Computed values

| crystal | symmetry | system | functional | remark | result | lab value |
|---|---|---|---|---|---|---|
| TaMoSi | Cmcm, #63 | - | PBEsol | - | min. optical phonon freq. at Γ (imag. as negative) 102.3 cm-1 | - |
| beryllium | P6₃/mmc, #194 | +3.6% shear, axes [0001] and [112̄0] | r²SCAN | - | average nearest-neighbour interatomic distance 2.177 Å; shortest Be–neighbor distance in the first coordination shell 2.177 Å; longest center-to-vertex distance in the Be coordination polyhedron 2.266 Å | - |
| FePdPt2 | P4/mmm | +1.5% uniaxial strain along [110], other dimensions held | LDA+SOC | - | net magnetization 1.02 μB/atom | - |
| ZnTiF6 | C2/m | - | PET-MAD-S 1.6 (machine-learned potential) | - | ΔE_f -3.30 eV atom⁻¹ | - |
| Ga2AlPN2 | P3m1 | - | PET-OMat-S (machine-learned potential) | - | average volume per atom 14.3 Å³ per atom | - |
| LaCu₂Si₃ | P6/mmm, #191 | - | r²SCAN | - | elastic tensor component C33 225.3 GPa; elastic tensor component C44 50.54 GPa; Hill-averaged Poisson ratio 0.324; longitudinal sound speed in the polycrystalline material 5.351 km s⁻¹; v_t (polycrystal) 2.732 km s⁻¹; θ_D^el 361.1 K | - |
| KLa₂FeO₆ | R3̄, #148 | - | optPBE-vdW | - | CBM effective mass 1.91 m0 | - |
| BePd₂ | I4/mmm, #139 | - | PBEsol | - | resistivity–mean free path product in the basal plane 8.019 10⁻¹⁶ Ω m²; c-axis resistivity–mean free path product 10.05 10⁻¹⁶ Ω m² | - |
| HfCu₃S₄ | P4̄3m, #215 | - | LDA | - | average volume per atom 19.4 Å³ per atom | - |
| AuCuGa₂O₄ | P6̄m2, #187 | - | HSE06 | - | theoretical min. direct gap 2.950 eV; harmonic mean of the directional hole effective masses 0.410 m0; G_VRH 62.74 GPa; Young's modulus (Voigt–Reuss–Hill average) 168.0 GPa; elastic tensor component C11 260.3 GPa; elastic tensor component C12 98.10 GPa | - |
| Mg₃ZnSeTe₃ | Pm, #6 | - | PBEsol | without LO-TO splitting | maximum zone-center phonon frequency (no LO-TO splitting) 293 cm-1 | - |
| Ti₂AuB₂ | Cmmm, #65 | - | r²SCAN | - | ΔE_f -0.80 eV atom⁻¹ | - |
| AsSeCl | P3m1, #156 | at 4 GPa | r2SCAN+D3(BJ) | without LO-TO splitting | maximum zone-center phonon frequency (no LO-TO splitting) 294 cm-1 | - |
| NaAgHgSiSeTe₃ | P1, #1 | - | LDA | - | ΔE_f -0.25 eV atom⁻¹ | - |
| Lu₂PbI₂ | R3̄m, #166 | - | LDA | - | average DOS within approximately ±0.2 eV of the Fermi level 0.152 states/eV per atom | - |
| Sc₂CH₂ | P3̄m1, #164 | biaxial ε_∥ = +0.5%, (0001) plane | PBEsol | without LO-TO splitting | maximum zone-center phonon frequency (no LO-TO splitting) 1143 cm-1 | - |
| BaCu2Se2 | P-3m1 | - | GW (G₀W₀@HSE06) | - | theoretical bandgap 1.51 eV | BaCu2Se2 (Pnma): band gap 1.8 eV (powder, 295 K, diffuse reflectance) |
| VPSe | Immm, #71 | - | HSE06 | - | theoretical bandgap 0.00 eV | - |
| cesium peroxide | Cmce, #64 | - | r²SCAN | - | average volume per atom 26.3 Å³ per atom | CsO (Immm): volume 26.11 Å³/atom (diffraction) |
| NbNiGe | P6̄2m, #189 | - | HSE06 | doubtful: it includes the strain energy of another functional's geometry | energy difference ΔE with respect to the P4/nmm phase 15.99 meV per atom | - |
| hexagonal tantalum disilicide | - | - | PBEsol | - | a 4.762 Å; unit-cell parameter c 6.551 Å; density ρ 9.180 g cm⁻³; average nearest-neighbour interatomic distance 2.565 Å | a = 4.773, c = 6.552 Å (CrSi2 type), density 9.1 g/cm³ (ceramic, 298 K) |
| Zr₂Nb₄C₃ | P3̄m1, #164 | cell parameters taken from Ti₂Nb₄C₃ | r2SCAN+SOC | - | average DOS within approximately ±0.2 eV of the Fermi level 0.643 states/eV per atom | - |
| HfSeTe | P3m1, #156 | at 3 GPa | rVV10 | - | min. optical phonon freq. at Γ (imag. as negative) 24.21 cm-1 | - |
| CaAg₂Ga | R3̄m, #166 | - | PET-OMAD-S (machine-learned potential) | - | ΔE_f -0.26 eV atom⁻¹ | - |